DFT results

We ran SevenNet-l3i5 (machine-learned potential) on orthorhombic cadmium stannate and found that its volume is 13.3 Å³ per atom. As measured, Cd2SnO4 (Pbam) has a volume of 12.51 Å³/atom (diffraction).